Formula, Symmetry, Case, Method, Remark, Result, measured
rhombohedral Pt3Se4S2, R3, -, optB88-vdW, doubtful: it relaxed to a cell whose proportions differ from the given one's by over 8%, density of states within about 0.2 eV of the Fermi level 0.082 states/eV per atom, -
trigonal CoSO, P3m1, -, PBE+D3(BJ), -, density of states within about 0.2 eV of the Fermi level 0.977 states/eV per atom; mean Fermi velocity 1.947 10⁵ m/s; spin polarisation near the Fermi level -17.26 %; largest spin moment on one atom 0.154 μB, -
cubic AlN, F-43m, "(110) face, t_film = 9.3 Å", HSE06@PBE, -, electron affinity 2.72 eV, "AlN (phase not stated): electron affinity = 1.9 eV (clean surface, approximate)"
HfTiSi4, Amm2, "neutral Si vacancy (site 2 of 4), 30-atom cell, from the pure elements", MACE-MPA-0 (machine-learned potential), -, formation energy 0.97 eV, -
B2 MgRh, -, "(110) face, t_film = 13.1 Å", MACE-MPA-0 (machine-learned potential), -, surface energy 1.47 J/m², -
WGeSi, C2/m, "(001) surface, 18.3 Å film", GGA-PBEsol, -, work function 4.89 eV, -
orthorhombic Ti4TaNbMoAl9, Pmmm, -, MACE-MPA-0 (machine-learned potential), -, shear modulus (Hill average) 61.15 GPa; Young's modulus (Hill average) 161.6 GPa; highest zone-centre vibration of the computed cell 324.6 cm⁻¹; energy of mixing from Ti4TaNb2Al9 and Ti4TaMo2Al9 in the Pmmm structure -8.030 meV/atom, -
tetragonal MnFe, P4/mmm, "(101) face, t_film = 5.9 Å", GGA-PBEsol, doubtful, work function 5.25 eV, -
orthorhombic ordered Sn0.5Ge0.5O2, Cmmm, "(100) face, t_film = 12.9 Å", GGA-PBE, doubtful: it includes the strain energy of another functional's geometry, surface energy 0.95 J/m², -
rhombohedral ordered AlP0.5As0.5, R3m, "neutral aluminum vacancy (V(Al)) (next to 3 As and 1 P), +1% biaxial strain in the (0001) plane (cubic {111}), 64-atom supercell, referenced to the pure elements", PBE+D3(BJ), doubtful: it includes the strain energy of another functional's geometry, formation energy 4.33 eV, -
orthorhombic ordered In0.5Ga0.5P0.75As0.25, Amm2, -, GGA-PBE, -, volume 24.3 Å³ per atom, -
YPtBi, F-43m, -, r2SCAN meta-GGA, -, lattice constant a 6.706 Å, "a = 6.65 Å (half-Heusler, powder X-ray diffraction)"
monoclinic Ta3GeSi5, C2, "neutral silicon on the tantalum site (Si(Ta)) (10-fold site), 27-atom simulation cell", GGA-PBE, -, mean outward shift of the defect site's first shell of neighbours 0.006 Å; largest shift of a host atom 0.253 Å, -
wurtzite MgTe, P63mc, "(10-10) surface, 16.0 Å film", HSE06@PBE, -, electron affinity 3.15 eV, -
BiSb3Se4Te2, -, sheet, GGA-PBE, -, mean distance to the nearest neighbour 2.849 Å; height between the outermost atoms 7.250 Å; lattice constant a 4.170 Å; lattice constant b 7.248 Å; mean distance from Bi to its 6 nearest neighbours 3.068 Å; mean distance from Sb to its 6 nearest neighbours 3.009 Å, -
cubic NaTa2O6, Fd-3m, -, GGA-PBEsol, -, volume 15.8 Å³ per atom, -
YScAl4N6, Cm, -, PET-OMAD-S (machine-learned potential), -, volume 11.9 Å³ per atom, -
4H-SiC, -, "(10-10) face, slab thickness 8.0 Å, H-passivated", HSE06@PBE, -, ionization energy 5.64 eV, -
orthorhombic TiPtSi2, Pmn21, "(100) face, t_film = 6.1 Å", PET-MAD-S 1.6 (machine-learned potential), -, surface energy 1.33 J/m², -
WMoS4, C2/m, "sheet, 1 layer", vdW-DF-cx, -, cleavage energy 0.46 J/m², -
monoclinic Ge2Sb2Se2S3, Cm, -, MACE-MPA-0 (machine-learned potential), -, volume 26.3 Å³ per atom, -
tetragonal Ba3Ge2, P43212, "(100) face, t_film = 6.2 Å", GGA-PBEsol, -, mean distance to the nearest neighbour 3.024 Å; distance between the film's outermost nuclei 4.061 Å; shortest distance between two atoms 2.621 Å, -
tetragonal ordered Si0.5Ge0.25Sn0.25, P-4m2, "phosphorus substituting for germanium (P(Ge)), on 1 of 8 sublattice sites", GGA-PBEsol, -, calculated gap between filled and empty levels 0.000 eV, -
trigonal ordered Ga0.75Al0.25As, P3m1, "(11-20) face, t_film = 4.1 Å", GGA-PBE, -, ionization energy 5.57 eV, -